r2SCAN+rVV10 gives IrSbAs (space group #14) a net magnetic moment μ of 0.00 μ_B/atom. phonons alone in r2SCAN, at 300 K predicts that Cu₇Ni₂Te₁₂ (copper nickel telluride) (space group #162) has a mean free path of conduction electrons at room temperature with the r2SCAN meta-GGA of 2.0 nm. r2SCAN predicts that ZrTi₆N₇ (zirconium titanium nitride) (space group #148) has a formation energy per atom of -1.91 eV per atom. perturbation theory (r2SCAN) gives BaGe₂As₂ (space group #105) (temperature: 300, bands: hse06, carriers: holes, doping: 19) a high-frequency dielectric constant used as input to AMSET of 12.4. r2SCAN predicts that Ag₂BeSiO₄ (space group #82) has a volume of 11.1 Å³ per atom. r2SCAN+rVV10 predicts that Ca₃GeCl₃(100) surface (space group #221) has a surface energy per unit area of 0.42 J m-2. B3LYP gives Li₂Ti₃Pd₂AuAl₃ (space group #44) a computed minimum direct energy gap of 1.42 eV, a computed SOC-corrected band gap of 1.43 eV, a ρ_calc of 6.19 g/cm³ and a decomposition energy (negative if stable) of 9 meV/atom. r2SCAN predicts that Y₃GaTe₆ (yttrium gallium telluride) (space group #36) has a ρ_calc of 5.59 g/cm³, a decomposition energy (negative if stable) of 58 meV/atom and an E_coh per atom of 4.20 eV per atom. r2SCAN gives scandium oxide (space group #38) a volume of 13.8 Å³ per atom. When Sc2O3 (Ia-3) is measured, the volume is 11.92 Å³/atom (diffraction). r2SCAN+rVV10 gives CuGa2 (space group Fm-3m) a formation energy per atom of -0.10 eV per atom. r2SCAN predicts that a (101) slab of Fe₂CoPt intermetallic (space group #123) has a work function φ of 4.55 eV. r2SCAN+rVV10 gives GeTe₄(211) surface (space group #122) (remark: perhaps lowered by a distortion) a surface energy per unit area of 0.36 J m-2. HSE06 predicts that NiCo₂(AsO₄)₂ (space group #14) (remark: without scattering by spins) has a BTE-calculated a-axis lattice thermal conductivity κ_L at room temperature at the HSE06 level of 3.70 W/(m K), a HSE06 phonon thermal conductivity in the b direction at room temperature from Boltzmann transport theory of 5.27 W/(m K), a HSE06 κ_ph(300 K) along the crystallographic c axis from the Peierls–Boltzmann equation of 3.62 W/(m K), a mean phonon thermal conductivity κ_ph at room temperature for isotopically pure material (Boltzmann transport, HSE06) of 4.19 W/(m K) and a HSE06 BTE lattice thermal conductivity κ_L in the best-conducting direction at room temperature of 5.27 W/(m K). r2SCAN predicts that TlCdAsSe3 (space group Pmn21) has a volume of 31.1 Å³ per atom. r2SCAN predicts that zinc sulfide(110) surface (space group #136) has a surface energy per unit area of 0.47 J m-2. r2SCAN predicts that GdFeNi4 (space group Pmma) has a G-modulus of 71 GPa and a Young's modulus E of 183 GPa.